{"formula": "MoCrV₂", "sg": "P4/mmm", "case": "in the unit cell of V₂CrMn", "xc": "rSCAN", "net moment [μB per atom]": 0.0}
{"formula": "SnZn₂Fe₃", "sg": "P-3m1", "xc": "PET-OMat-S (machine-learned potential)", "remark": "without LO-TO splitting", "top optical phonon [cm⁻¹]": 246}
{"formula": "PdRh", "sg": "I4₁/amd", "case": "+3% uniaxial deformation along [001]", "xc": "PBEsol", "volume [Å³ per atom]": 14}
{"formula": "In2Si2O7", "sg": "C2/m", "expt.": "density = 5112 kg/m³, or 5.112 g/cm³, a = 6.626, b = 8.604, c = 4.707 Å (single crystal, 300 K, single-crystal X-ray diffraction, on the paper's own axes)", "xc": "HSE06", "density [g/cm³]": 5.014, "mean distance to the nearest neighbour [Å]": 1.714, "lattice constant a [Å]": 6.635, "lattice constant b [Å]": 8.642, "lattice constant c [Å]": 4.715, "β of the conventional cell [°]": 102.9}
{"formula": "TlScK₂F₆", "sg": "R3", "xc": "r²SCAN", "remark": "doubtful: it includes the strain energy of another functional's geometry", "energy of formation [eV per atom]": -3.3}
{"formula": "Co2NiCuAl4", "sg": "Amm2", "xc": "r²SCAN", "energy of formation [eV per atom]": -0.5}
{"formula": "ZrU₂", "sg": "P6/mmm", "xc": "HSE03", "theoretical band gap [eV]": 0.0}
{"formula": "ordered Ba₀.₅Sr₀.₅In₂O₄", "sg": "P-31m", "xc": "HSE06", "energy of formation [eV per atom]": -1.9}
{"formula": "TiCrMo₂N₄", "sg": "P-3m1", "xc": "HSE12s", "remark": "without LO-TO splitting", "top optical phonon [cm⁻¹]": 712}
{"formula": "Ru₃CrLa₂P₄", "sg": "P-4m2", "xc": "r2SCAN+SOC", "density of states within about 0.2 eV of the Fermi level [states/eV per atom]": 0.532, "largest spin moment on one atom [μB]": 3.097, "largest orbital moment on one atom, in size [μB]": 0.029}
{"formula": "Al₆NP₄As", "sg": "P3m1", "xc": "HSEsol", "volume [Å³ per atom]": 19}
{"formula": "MnCoB2", "sg": "Pmc21", "case": "at 8 GPa", "xc": "r²SCAN", "volume [Å³ per atom]": 8}
{"formula": "YSr₂O₃", "sg": "P-3m1", "case": "P-3m1 site ordering, fraction of unlike pairs = 17%", "xc": "SCAN+rVV10", "remark": "doubtful: it includes the strain energy of another functional's geometry", "energy relative to the P-3m1 order with 33% unlike pairs [meV/atom]": 11.59}
{"formula": "CO2", "sg": "Pbcn", "expt.": "CO2 (Pa-3): volume = 14.82 Å³/atom (150 K, diffraction)", "xc": "LDA", "volume [Å³ per atom]": 13}
{"formula": "Ga₄Ta₂Sc", "sg": "I4/mmm", "case": "in the unit cell of ScV₂Ga₄", "xc": "HSE06", "density of states within about 0.2 eV of the Fermi level [states/eV per atom]": 0.317, "shear modulus (Hill average) [GPa]": 122.0, "Young's modulus (Hill average) [GPa]": 308.6, "elastic constant C11 [GPa]": 330.2, "elastic constant C12 [GPa]": 174.4, "elastic constant C13 [GPa]": 132.5}
{"formula": "ordered Mg₀.₅Zn₀.₅SnP₂O₈", "sg": "C2/m", "case": "biaxial ε_∥ = -1.5%, (001) plane", "xc": "MACE-MPA-0 (machine-learned potential)", "volume [Å³ per atom]": 12}
{"formula": "C₆H₆In₂F₂O₄", "sg": "P-1", "case": "under an applied pressure of 1 GPa", "xc": "r2SCANh", "theoretical smallest direct gap [eV]": 4.244}
{"formula": "Cm₃CdO₄", "sg": "R-3m", "xc": "HISS", "largest spin moment on one atom [μB]": 6.588}
{"formula": "ordered PbTe₀.₅S₀.₅", "sg": "P4/mmm", "xc": "PBEsol", "volume [Å³ per atom]": 30}
{"formula": "ordered Mg₀.₅Zn₀.₅GaAlO₄", "sg": "Imm2", "xc": "r²SCAN", "volume [Å³ per atom]": 10}
{"formula": "Sb", "sg": "C2/m", "expt.": "Sb (amorphous): band gap = 0.1 eV", "xc": "vdW-DF", "theoretical band gap [eV]": 0.0}
{"formula": "Mn3N", "sg": "P-6m2", "expt.": "Mn3N (phase not stated): formation enthalpy = -31.2 kcal/mol (298 K)", "xc": "PBEsol", "energy of formation [eV per atom]": -0.4}
{"formula": "uranium antimonide", "sg": "P6₃/mmc", "case": "initially wurtzite", "xc": "rVV10", "net moment [μB per atom]": 1.5}
{"formula": "Mn₂CaP₂", "sg": "I4/mmm", "case": "FM spin arrangement", "expt.": "Mn2CaP2 (P-3m1): ordered moment = 4.2 μB (single crystal, for Mn, 6 K, single-crystal neutron diffraction)", "xc": "LDA", "density of states within about 0.4 eV of the Fermi level [states/eV per atom]": 0.860, "spin polarisation near the Fermi level [%]": -21.84, "largest spin moment on one atom [μB]": 0.863}